{"formula": "trigonal Hg₆Se₅Te", "sg": "P3m1", "xc": "SevenNet-0 (machine-learned potential)", "bulk modulus B_0 [GPa]": 40}
{"formula": "InGaAlAs3", "sg": "P3m1", "case": "on the lattice of InGaAlSb3", "xc": "PBE", "bulk modulus B_0 [GPa]": 15}
{"formula": "cubic lanthanum monoarsenide (LaAs)", "sg": "F-43m", "experimental value": "LaAs (Fm-3m): bulk modulus = 92 GPa", "xc": "MACE-MPA-0 (machine-learned potential)", "bulk modulus B_0 [GPa]": 44}
{"formula": "NaCl-type lanthanum monophosphide", "experimental value": "bulk modulus = 67 GPa", "xc": "PBEsol", "bulk modulus B_0 [GPa]": 78}
{"formula": "trigonal Al₃As₂Sb", "sg": "P3m1", "xc": "r2SCAN", "bulk modulus B_0 [GPa]": 67}
{"formula": "bcc wolfram", "experimental value": "bulk modulus = 310.6 GPa (single crystal, 298 K, ultrasonic pulse superposition)", "xc": "PBE", "bulk modulus B_0 [GPa]": 305}
{"formula": "cubic YHg", "sg": "Pm-3m", "xc": "PET-OMAD-S (machine-learned potential)", "bulk modulus B_0 [GPa]": 67}
{"formula": "rhombohedral BiSbSe₃", "sg": "R3m", "xc": "PET-OMAD-S+D3(BJ) (machine-learned potential)", "bulk modulus B_0 [GPa]": 49}
{"formula": "cubic Ca₂TiRuO₆", "sg": "Fm-3m", "xc": "SevenNet-0 (machine-learned potential)", "bulk modulus B_0 [GPa]": 170}
{"formula": "Mg2PCl", "sg": "R3m", "xc": "SevenNet-l3i5+D3(BJ) (machine-learned potential)", "bulk modulus B_0 [GPa]": 53}
{"formula": "TaNb3CP3", "sg": "R3m", "xc": "MACE-MPA-0 (machine-learned potential)", "bulk modulus B_0 [GPa]": 160}
{"formula": "fcc cobalt monohydride", "xc": "r2SCAN", "bulk modulus B_0 [GPa]": 216}
{"formula": "monoclinic ordered Cd₀.₅Hg₀.₅Se", "sg": "Cm", "xc": "MACE-MPA-0+D3(BJ) (machine-learned potential)", "bulk modulus B_0 [GPa]": 43}
{"formula": "ThFe2", "sg": "Fd-3m", "case": "on the lattice of ThOs2", "xc": "r2SCAN", "remark": "doubtful", "bulk modulus B_0 [GPa]": 69}
{"formula": "rhombohedral CePrH₄", "sg": "R-3m", "xc": "PET-OMat-S (machine-learned potential)", "bulk modulus B_0 [GPa]": 62}
{"formula": "WMoO6", "sg": "P21/m", "xc": "MACE-MPA-0 (machine-learned potential)", "bulk modulus B_0 [GPa]": 135}
{"formula": "triclinic Sn₂GeSiO₈", "sg": "P1", "xc": "SevenNet-l3i5 (machine-learned potential)", "bulk modulus B_0 [GPa]": 188}
{"formula": "tetragonal SiC₃", "sg": "P-4m2", "xc": "PET-OMAD-S (machine-learned potential)", "bulk modulus B_0 [GPa]": 271}
{"formula": "Heusler Ni₂ZnGe", "xc": "LDA", "bulk modulus B_0 [GPa]": 194}
{"formula": "LiNiO2", "sg": "P4/mmm", "case": "on the lattice of LiTiO2", "xc": "CHGNet 0.3.0 (machine-learned potential)", "bulk modulus B_0 [GPa]": 100}
{"formula": "cubic strontium boride (SrB₆)", "sg": "Pm-3m", "case": "using the LaB₆ cell parameters", "xc": "MACE-MPA-0 (machine-learned potential)", "bulk modulus B_0 [GPa]": 162}
{"formula": "HfSi", "sg": "Cmmm", "case": "on the lattice of TiSi", "xc": "PET-OMAD-S (machine-learned potential)", "bulk modulus B_0 [GPa]": 249}
{"formula": "orthorhombic FePt₂Pd", "sg": "Pmmm", "xc": "PET-OMat-S (machine-learned potential)", "bulk modulus B_0 [GPa]": 74}
{"formula": "rocksalt cadmium monoxide", "experimental value": "bulk modulus = 147 GPa (powder, high-pressure X-ray diffraction)", "xc": "PBEsol", "bulk modulus B_0 [GPa]": 147}